Formula & Symmetry & Theory & Volume [Å3/atom] & experimental value \\
\hline
Pd2Y6S & P21/c, no. 14 & r²SCAN & 26.5 & - \\
Cu3Na3As2 & R-3m, no. 166 & r²SCAN & 19.3 & - \\
In4BiAgSe8 & R3m, no. 160 & r2SCAN+rVV10 & 27.1 & - \\
CsBS3O11 & P21/c & r²SCAN & 15.4 & - \\
SnTlLiS2 & C2/m, no. 12 & r2SCAN+rVV10 & 24.5 & - \\
HfK4O4 & P-1, no. 2 & r²SCAN & 20.2 & - \\
PdRhMg2 & P4/mmm, no. 123 & r²SCAN & 15.1 & - \\
LaBa2NaF8 & I-4m2, no. 119 & r²SCAN & 17.6 & - \\
FeFr3Cl5 & I4/mcm, no. 140 & r2SCAN+U+rVV10 & 35.3 & - \\
RaEuHfSnO6 & F-43m & r²SCAN & 14.2 & - \\
SnInIr2Mg4 & P-6m2, no. 187 & r²SCAN & 19.2 & - \\
Ba6TeSe4 & Cmcm, no. 63 & r2SCAN+rVV10 & 38.8 & - \\
Mo2NbTi8 & C2/m, no. 12 & r²SCAN & 16.9 & - \\
Cu2CeNa2Se4 & C2/m, no. 12 & r²SCAN & 22.7 & - \\
Er5C2Br9 & P21/c, no. 14 & r2SCAN+rVV10 & 27.2 & volume 27.84 Å³/atom (diffraction) \\
Mo2(PO4)3 & P-1 & r2SCAN+U & 13.9 & - \\
NbTi2B4 & Immm, no. 71 & r²SCAN & 9.9 & - \\
ZnPd3Sb & P21/m, no. 11 & r²SCAN & 16.0 & - \\
ZnCuCo2Sc4 & R-3m, no. 166 & r²SCAN & 16.7 & - \\
Mg30ZnCrO32 & P4/mmm & r2SCAN+U & 9.4 & - \\
RhPt6Sn & P4/mmm & r²SCAN & 15.7 & - \\
PuLiK2Cl6 & P21/c, no. 14 & r2SCAN+rVV10 & 26.5 & - \\
AuGeTeO6 & C2/c & r²SCAN & 12.3 & - \\
PbSc2S4 & Pnma & r²SCAN & 21.7 & volume 21.40 Å³/atom (diffraction) \\
AlNi2Y5 & I4/mcm, no. 140 & r²SCAN & 24.2 & - \\
Nb2O5 & P1, no. 1 & r²SCAN & 14.2 & Nb2O5 (C2/c): volume 11.91 Å³/atom (diffraction) \\
TlSbO3 & P-31c, no. 163 & r2SCAN+rVV10 & 17.2 & TlSbO3 (P6322): volume 17.40 Å³/atom (diffraction) \\
NbSrRbO4 & P21/m, no. 11 & r²SCAN & 21.1 & - \\
Sc2Pt6B & R-3m & r²SCAN & 15.2 & - \\
GaAgMg3 & C2/m, no. 12 & r²SCAN & 19.2 & - \\
K3OCl & Pnma, no. 62 & r2SCAN+rVV10 & 26.1 & - \\
Nb3V8Pt & R3m & r²SCAN & 14.7 & - \\